OFR2 gives YNiB2 (Amm2, orthorhombic) (under 4 GPa pressure) a density of states within about 0.2 eV of the Fermi energy of 0.637 states/eV per atom and an average vF of 2.675 10⁵ m/s. rVV10 predicts that SrSb2O4 (C2/m, monoclinic) has a ΔHf of -2.01 eV/atom. optPBE-vdW predicts that mercuric telluride (HgTe) (P42/mnm, tetragonal) (remark: without LO-TO splitting) has a maximum zone-center phonon frequency (no LO-TO splitting) of 127 1/cm. Experiment gives HgTe (zinc blende, F-43m) a highest zone-centre phonon of 116 cm⁻¹ (film, 1.5 K, resonant Raman scattering). r2SCAN predicts that SrScZn2Ga2 (P-3m1, trigonal) has a bulk resistivity × MFP, c direction of 28.61 10⁻¹⁶ Ω m². HSE06 predicts that 10H-silicon carbide (P3m1, trigonal) (under 12 GPa pressure) has a V/N of 9.8 A^3/atom. In experiments on SiC (P3m1) at ambient pressure, the volume is 10.34 Å³/atom (diffraction). r2SCAN predicts that CaIrRhO6 (P312, trigonal) has a net spin moment of 0.23 μ_B/atom. PBEsol+DMFT predicts that MnCoRuSn (Pmmm, orthorhombic) has a largest persistent d-electron local moment in the paramagnet of 3.588 μB and a maximum equal-time d-shell moment of 3.744 μB. mBEEF gives Sc2ZrIn (P4/mmm, tetragonal) (ε_biax = +1% in the (001) plane) a theoretical bandgap of 0.00 eV. LDA (VWN) gives Ba3CaTe4 (P4/mmm, tetragonal) (remark: doubtful) an electron band mass of 0.38 m_0. N12-SX predicts that Pb2Hg2Se3Te (P3m1, trigonal) has a theoretical direct band gap of 0.857 eV and a directional harmonic mean hole mass ⟨1/mh*⟩⁻¹ of 0.588 m_0. PBEsol gives AlScIn2N4 (Cmmm) (remark: without LO-TO splitting) a maximum zone-center phonon frequency (no LO-TO splitting) of 646 1/cm. HSE06 gives MgAg2GeTe4 (I-42m, tetragonal) a cell length a of 6.341 angstrom, a lattice parameter c of 12.78 angstrom, a ρ_calc of 5.319 g/cm³ and a nearest-neighbor distance averaged over all atoms of 2.683 angstrom. PET-OMAD-S (machine-learned potential) gives Sc6AlGaSi4 (C2/m, monoclinic) (ε_biax = -1.6% in the (001) plane) a lowest Γ-point phonon frequency excluding acoustic modes (imaginary reported as negative) of 111.1 1/cm. SevenNet-l3i5 (machine-learned potential) predicts that Ba2AuCu (Fm-3m, cubic) (remark: without LO-TO splitting) has a maximum zone-center phonon frequency (no LO-TO splitting) of 75 1/cm. HSE06 gives Pd2AgSn2 (P-3m1, trigonal) (remark: without LO-TO splitting) a maximum zone-center phonon frequency (no LO-TO splitting) of 202 1/cm. PET-OMAD-S (machine-learned potential) predicts that Li4Hf2ZnIn5 (I4/mmm) has a V/N of 18.3 A^3/atom.